Formula; Space group; System; Method; Remark; Result; measured
MgCd2ZnS4; Pm; -; r2SCAN; -; volume 23.2 Å³/atom; -
InCuSiS₄; I-4; +1% equibiaxial strain in (001), other strain components zero; LDA; -; calculated band gap 1.24 eV; -
PtRhIrTi; Pmmm; -; HSE06; -; "density of states within about 0.2 eV of the Fermi level 0.302 states/eV per atom; mean Fermi velocity 7.111 10⁵ m/s; shear modulus (Hill average) 184.2 GPa; Young's modulus (Hill average) 457.1 GPa; Poisson's ratio (Hill average) 0.241; longitudinal speed of sound in a polycrystal 5.848 km/s"; -
Zn₂Cd₂SeTe₃; P3m1; -; Stillinger-Weber (force field); -; bulk modulus 50 GPa; -
pyrite-type RuS₂; Pa-3; P = 6 GPa; r2SCAN; -; "lattice constant a 5.573 Å; density 6.338 g/cm³; mean distance to the nearest neighbour 2.219 Å; shortest distance from Ru to its first shell of neighbours 2.336 Å; longest distance from Ru to its first shell of neighbours 2.336 Å; change in volume -2.993 %"; "RuS2 (laurite, Pa-3) at ambient pressure: density = 6.22 g/cm³ (from X-ray cell); RuS2 (pyrite, Pa-3) at ambient pressure: a = 5.6 Å (298 K, X-ray diffraction)"
Al₃InSbAs₃; P3m1; biaxial ε_∥ = +1.5%, (10-10) plane; DD-RSH-CAM; -; calculated band gap 1.05 eV; -
RhCo₃; Pm-3m; -; SCAN; -; calculated band gap 0.00 eV; -
Ac₂SH₄; R-3m; -; PET-OMat-S+D3(BJ) (machine-learned potential); -; "elastic constant C44 32.53 GPa; transverse speed of sound in a polycrystal 2.336 km/s; elastic Debye temperature 310.9 K"; -
Pd₅Ti₃; P4/mmm; biaxial ε_∥ = +1.5%, (001) plane; PBEsol+DMFT; -; "largest lasting moment of a d shell in the paramagnet 0.186 μB; largest instantaneous moment of a d shell 1.609 μB; mass enhancement of the quasiparticles 1.186"; -
Al₄P₂AsSb; Amm2; biaxial ε_∥ = -1.5%, (001) plane; N12; -; volume 22.0 Å³/atom; -
VCu2; Cmcm; -; r2SCAN; -; formation energy 0.16 eV/atom; -
Na₂Rb₂SeTe; P4mm; -; PBEsol; -; long-wavelength refractive index (mean over directions) 2.049; -
La₂SrO₄; C2/m; -; rVV10; doubtful: two programs disagree under rVV10; volume 18.6 Å³/atom; -
Pd₂Mo; R-3m; -; r2SCAN; -; volume 15.1 Å³/atom; -
Al4NAs2Sb; I-4; -; LDA; -; "shear modulus (Hill average) 46.28 GPa; Young's modulus (Hill average) 117.9 GPa; elastic constant C11 130.6 GPa; elastic constant C12 64.73 GPa; elastic constant C13 67.14 GPa; elastic constant C33 121.9 GPa"; -
vacancy-ordered double perovskite SnCs₂Br₆; -; -; PBEsol; -; volume 35.1 Å³/atom; -
Zn₄AgIr₂; Cmmm; -; HSE06; -; density of states within about 0.2 eV of the Fermi level 0.238 states/eV per atom; -
Al₅GaP₆; P-4m2; P = 1 GPa; r2SCAN; doubtful: the differences between the cells may be largely numerical noise or rounding; lowest optical phonon at the zone centre (negative if imaginary) 86.41 cm⁻¹; -
Ga₂Sr₃O₆; I4/mmm; -; PBEsol; -; "lowest optical phonon at the zone centre (negative if imaginary) 83.13 cm⁻¹; mean electronic relative permittivity 4.209; mean lattice thermal conductivity at 300 K 4.681 W/(m K); lattice thermal conductivity across the c axis at 300 K 5.078 W/(m K); lattice thermal conductivity along the c axis at 300 K 3.888 W/(m K); mean lattice thermal conductivity at 300 K with a single isotope of each element 4.689 W/(m K)"; -
SnSrF₆; R-3m; -; r2SCAN; -; calculated band gap 5.81 eV; -
Mg3HfZr2Ir3In3; Imm2; -; HLE17; doubtful; hole mass (harmonic mean over directions) 0.611 m_e; -
AgPdZr; P4/nmm; -; r2SCAN; -; resistivity at 300 K 22.6 μΩ cm; -
A15 PbV₃; -; -; r2SCAN; -; volume 15.5 Å³/atom; volume = 15.04 Å³/atom (diffraction)
MgTe; R3m; -; RS-DDH; -; calculated band gap 3.68 eV; MgTe (F-43m): band gap = 3.5 eV (quoted in the Experimental column of Table 1)